First-principles data

Cs2MnI6 (cesium manganese iodide) (Fm-3m) | DFT-PBEsol | theoretical band gap: 0.00 eV
BaLaPSe (R3m), on the lattice of SrLaPSe | DFT-PBEsol | conduction-band effective mass: 0.31 mₑ
W3Mo2 (Fmmm), +1.5% uniaxial strain along [001], other dimensions held | SevenNet-l3i5 (machine-learned potential) | E_strained − E_unstrained: 4.243 meV per atom | longitudinal stress in uniaxial tension (+) or compression (−): 5.561 GPa
InAl3SbAs3 (P3m1) | AM05 | atomic volume: 26.0 Å³ per atom
SiH8 (I-4m2), under 1 GPa pressure | rev-vdW-DF2 (remark: without LO-TO splitting) | highest phonon wavenumber at q = 0 (without LO–TO splitting): 4284 1/cm
Ga2S3 (gallium sulfide) (Cm), +0.8% strain applied along the [001] axis | LMBJ (remark: doubtful) | hole effective mass mh* harmonically averaged over directions: 1.368 mₑ
SO3 (P2_1/c), +3% (001) biaxial strain, out-of-plane dimension fixed | r2SCAN+D3(BJ) | median of the optical transition energies: 11.54 eV | E_strained − E_unstrained: 2.065 meV per atom | mean in-plane stress (negative in compression): 1.457 GPa
ScZr2NbC4 (scandium zirconium niobium carbide) (Imma) | PET-OMAD-S (machine-learned potential) | bulk elastic modulus: 214 GPa
Y4Ni2ZnGa intermetallic (R-3m) | DFT-PBEsol | bulk elastic modulus: 81 GPa
W3C (tungsten carbide) (Pnma) | MS-PBEl (remark: doubtful: it includes the strain energy of another functional's geometry) | formation enthalpy: 0.18 eV per atom
C4H20B4F2N2O6 (P-1), under 3 GPa pressure | r2SCAN+D3(BJ) | bulk elastic modulus: 37 GPa
Cs2La2SSe3 (P3m1) | DFT-r2SCAN | bulk elastic modulus: 35 GPa
RuPt intermetallic (P4/mmm), [001], [100] shear strain component = +3.38% | DFT-HSE06 | density of states N(E) averaged over approximately EF ± 0.2 eV: 0.908 states/eV per atom | mean carrier speed at the Fermi energy: 7.117 10⁵ m/s | E_strained − E_unstrained: 11.51 meV per atom | shearing stress: 7.481 GPa
CsReF6 (cesium rhenium fluoride) (R-3) | SevenNet-l3i5 (machine-learned potential) | atomic volume: 19.8 Å³ per atom; vs experiment: volume = 18.11 Å³/atom (diffraction)
CuAuLi8 intermetallic (I4_1/a), under biaxial strain of +0.5% in the (001) plane | LDA+SOC | atomic volume: 14.6 Å³ per atom
RbZn4P3 (rubidium zinc phosphide) (R-3m), constrained to the KZn4P3 lattice | DFT-HSE06 | theoretical band gap: 0.97 eV
InPbTe2 (indium lead telluride) (P4/mmm) | SevenNet-0 (machine-learned potential) | bulk elastic modulus: 38 GPa
Nb2Ni intermetallic (Cmmm), Amm2 atomic arrangement | r2SCAN+rVV10 | density of states N(E) averaged over approximately EF ± 0.4 eV: 1.035 states/eV per atom | relative energy E_rel (reference: Fmmm ordering): 95.27 meV per atom
HfZr2CrC4 (hafnium zirconium chromium carbide) (P-1), P-1 atomic arrangement | MACE-MPA-0 (machine-learned potential) | bulk elastic modulus: 207 GPa
BaSrCl4 (barium strontium chloride) (P4/mmm), under biaxial strain of +2.4% in the (110) plane | mBJ | hole effective mass mh* harmonically averaged over directions: 1.422 mₑ
BaCaCu8P4 (barium calcium copper phosphide) (C2/m) | DFT-r2SCAN | density of states N(E) averaged over approximately EF ± 0.4 eV: 0.340 states/eV per atom
1T-HfS2 (P-3m1), -2% uniaxial strain along [0001] | DFT (LDA) | hole effective mass mh* harmonically averaged over directions: 0.742 mₑ
Rb2MgCdF6 (rubidium magnesium cadmium fluoride) (Fm-3m), +2% (001) biaxial strain, out-of-plane dimension fixed | DFT-HSE06 | average nearest-neighbor distance: 2.256 Å | shortest Rb–neighbor distance in the first coordination shell: 3.042 Å | distance from rubidium to the furthest atom in its first coordination sphere: 3.071 Å
Nb5Al3C (P63/mcm) | MS0 (remark: doubtful: it includes the strain energy of another functional's geometry) | formation enthalpy: -0.39 eV per atom
Mg5Zn3S8 (magnesium zinc sulfide) (Pm) | mBJ | theoretical direct gap Eg,dir: 4.356 eV
Ba3SSe2 (Immm), [001], [100] shear strain component = +3% | TASK (remark: doubtful) | conduction-band effective mass: 0.43 mₑ
W2VReS8 (tungsten vanadium rhenium sulfide) (Imm2) | DFT-PBEsol | hole effective mass mh* harmonically averaged over directions: 0.795 mₑ
In4Ga3P3As4 (R3m) | PET-OMat-S (machine-learned potential) | formation enthalpy: -0.26 eV per atom
BaC2 (C2/m) | DFT-PBEsol | theoretical direct gap Eg,dir: 2.094 eV
Ni5Si (Cmmm), +0.8% biaxial strain in the (001) plane | DFT-PBEsol | atomic volume: 10.5 Å³ per atom
Sn2Re2STe7 (P3m1) | DFT-r2SCAN (remark: doubtful: it includes the strain energy of another functional's geometry) | formation enthalpy: 0.10 eV per atom
CsRbNa2SeS (Pm) | DFT-HSE06 | calculated density: 3.353 g/cm^3 | average nearest-neighbor distance: 3.090 Å